Simulation summary

Formula; Space group; Case; Theory; Remark; Result; experiment
(001) ScHfAg surface; Pnma, #62; 12.1 Å film; WC; -; average DOS within approximately ±0.2 eV of the Fermi level 1.720 states/eV per atom; -
CuP2BiSe6; R-3, #148; -; HSE06+D3; -; computed VBM–CBM gap 2.1 eV; CuP2BiSe6 (P-31c): band gap 1.2 eV (powder, 295 K, diffuse reflectance)
(010) eta-AuSn4 surface; Ccce, #68; 17.6 Å film; DFT (LDA); doubtful; average DOS within approximately ±0.2 eV of the Fermi level 0.527 states/eV per atom; -
V5Mn6Ge; Cmmm; (010) surface, 12.0 Å film; PBEsol+DMFT; -; computed VBM–CBM gap 0.0 eV; -
ordered Sn0.25Si0.25Ge0.5; P-4m2, #115; -; DFT-r2SCAN; -; "computed largest spacing between adjacent energy levels near the Fermi level 0.230 eV; computed energy gap between occupied and unoccupied states 0.230 eV"; -
ZrRuIn; Cmcm, #63; -; OFR2; -; computed VBM–CBM gap 0.0 eV; -
V2TiMoO8; Immm, #71; -; DFT-PBEsol; -; net spin moment 0.3 μ_B/atom; -
Mo2CrWMn2Al2; P-4m2, #115; -; SevenNet-0 (machine-learned potential); -; volume 14 Å³/atom; -
LiInMn4Rh6; I4/mmm, #139; -; PET-OMat-S (machine-learned potential); -; ΔHf -0.3 eV/atom; -
(100) LaRu2Si2N surface; I4/mmm, #139; 4.1 Å film; DFT-PBEsol; -; computed VBM–CBM gap 0.0 eV; -
TiCuSn4; P4/mcc, #124; -; DFT-HSE06; doubtful: it includes the strain energy of another functional's geometry; ΔHf 0.0 eV/atom; -
RuPt4Pd3; I4/mmm, #139; neutral antisite Pd on the Ru sublattice (PdRu), 32-atom cell, from the pure elements; PET-MAD-S 1.6 (machine-learned potential); -; defect formation enthalpy ΔHf -0.5 eV; -